Computed values

Calculations on Zr4PtCu (I422) (+2% biaxial strain in the (100) plane) with EAM (force field) yield an energy difference ΔE with respect to the unstrained lattice of 2.122 meV per atom and an avg. in-plane stress (+ = tension) of 0.760 GPa.
Calculations on CsSbTe2 (No. 160) ([0001], [11-20] shear strain component = +3.6%) with DFT-r2SCAN yield a CBM effective mass of 0.16 mₑ.
Calculations on Au2Cu7Sn3 (No. 156) (using the Ni2Cu7Sn3 cell parameters) with DFT (LDA) yield a calculated bandgap of 0.00 eV.
Calculations on natrochalcite-type RbH3Cu2S2O10 with LDA+U (remark: not the ground state) yield a net magnetic moment μ of 0.11 Bohr magnetons per atom.
Calculations on Hg4Zn3Se2Te5 (No. 160) with Stillinger-Weber (force field) (remark: without LO-TO splitting) yield a highest Γ-point phonon frequency of 291 cm^-1.
With DFT-PBEsol, we obtain for Ti13Fe3 (No. 38) a mean atomic volume of 14.9 Å³/atom.
Calculations on K2ScH5 (No. 123) with DFT-r2SCAN yield a mean atomic volume of 19.4 Å³/atom.
With rVV10, we obtain for C8H8Br4 (P21/c) (at 2 GPa) a lowest zone-center optical phonon frequency (negative if imaginary) of 37.10 cm^-1.
With PBEsol+DMFT, we obtain for Ba2CoAuN2 (No. 47) (using the Ba2CoCuN2 cell parameters) a max. long-lived d moment (PM state) of 1.811 Bohr magnetons and a maximum short-time (τ = 0) d-shell moment of 2.061 Bohr magnetons.
With DFT-PBEsol, we obtain for FeCoSi (No. 156) a mean atomic volume of 10.6 Å³/atom.
Calculations on NbRh7 (Fm-3m) with GFN1-xTB (tight binding) (remark: without LO-TO splitting) yield a highest Γ-point phonon frequency of 220 cm^-1.
With DFT-PBEsol, we obtain for Pd5Au (No. 65) a mean atomic volume of 14.9 Å³/atom.
Calculations on HfSnPtS6 (No. 156) with vdW-DF3-opt2 yield a mean atomic volume of 21.1 Å³/atom.
With LDA (VWN), we obtain for SnWSe4 (No. 10) an electronic DOS in a window of about ±0.2 eV centered on the Fermi energy of 0.386 states/eV per atom.
With rVV10, we obtain for CS2 (No. 60) (at 1 GPa) a reciprocal of the direction-averaged inverse hole effective mass of 0.869 mₑ.
Calculations on CaLaAg2Pb2 (No. 164) with HISS yield a mean atomic volume of 26.9 Å³/atom.
Calculations on Rb2GeBr2I2 (I4/mmm) with HSEsol yield a CBM effective mass of 0.19 mₑ.
Calculations on C2H4O2SSe (No. 7) (ε_[010] = -3%, uniaxial) with HSE06+D3 yield a calculated bandgap of 4.44 eV.
Calculations on SrHOCl (No. 186) (+2.25% isotropic strain within the (11-20) plane) with DFT-HSE06 yield a calculated minimum direct energy gap of 6.410 eV, a reciprocal of the direction-averaged inverse hole effective mass of 1.790 mₑ, an energy difference ΔE with respect to the unstrained lattice of 3.277 meV per atom and an avg. in-plane stress (+ = tension) of 1.335 GPa.
Calculations on NbO (No. 221) (ε_[111] = -1.5%, uniaxial) with rMGGAC yield an electronic DOS in a window of about ±0.2 eV centered on the Fermi energy of 0.340 states/eV per atom.
With DFT-r2SCAN, we obtain for Ge4SSeTe2 (R3m) (R3m order with 40% unlike pairs) a configurational energy relative to the ordered R3m structure containing 20% unlike pairs of -2.291 meV per atom.
With r2SCAN+D3(BJ), we obtain for InAl5P2As4 (No. 156) a calculated minimum direct energy gap of 1.673 eV.
With TM, we obtain for Ti3Fe4Ga (No. 123) (+4.5% isotropic strain within the (001) plane) an electronic DOS in a window of about ±0.2 eV centered on the Fermi energy of 0.669 states/eV per atom, an energy difference ΔE with respect to the unstrained lattice of 60.04 meV per atom and an avg. in-plane stress (+ = tension) of 16.64 GPa.
Calculations on a two-dimensional (2D) nanosheet of CuCl2 (ΔL/L0 = +2.4% along the in-plane direction orthogonal to a shortest lattice vector, other dimensions clamped) with HSE03 yield a net magnetic moment μ of 0.33 Bohr magnetons per atom.
Calculations on Cu2BiScSe4 (Fmm2) with DFT-HSE06 yield a calculated bandgap of 1.47 eV.
With r2SCAN+D3(BJ), we obtain for CAl4Cl6O (No. 160) a mean atomic volume of 26.2 Å³/atom.
Calculations on PtPd3P (C2/m) (+2% biaxial strain in the (001) plane, other dimensions held) with mBEEF yield an electronic DOS in a window of about ±0.2 eV centered on the Fermi energy of 0.415 states/eV per atom, an energy difference ΔE with respect to the unstrained lattice of 15.29 meV per atom and an avg. in-plane stress (+ = tension) of 7.362 GPa.
Calculations on Hf3NbN (Pm-3m) with WC yield a mean atomic volume of 17.3 Å³/atom.
With CHGNet 0.3.0 (machine-learned potential), we obtain for MgCd2F6 (No. 162) a mean atomic volume of 13.8 Å³/atom.
Calculations on CrRh12Zn3 (P4/mmm) with DFT-PBEsol yield a net magnetic moment μ of 0.05 Bohr magnetons per atom.
With DFT-r2SCAN, we obtain for CuReO4 (No. 110) an a-axis length of 13.78 Å, a unit-cell edge length c of 7.529 Å, a density of 5.833 g/cm3 and an avg. NN distance rNN of 1.768 Å. In the lab, it shows a = 13.697, c = 7.773 Å (single crystal, single-crystal X-ray diffraction). In the lab, CuReO4 (phase not stated) shows a density of 5.7 g/cm³.
Calculations on rocksaline MgWN2 with DFT-HSE06 yield a lowest zone-center optical phonon frequency (negative if imaginary) of 92.95 cm^-1.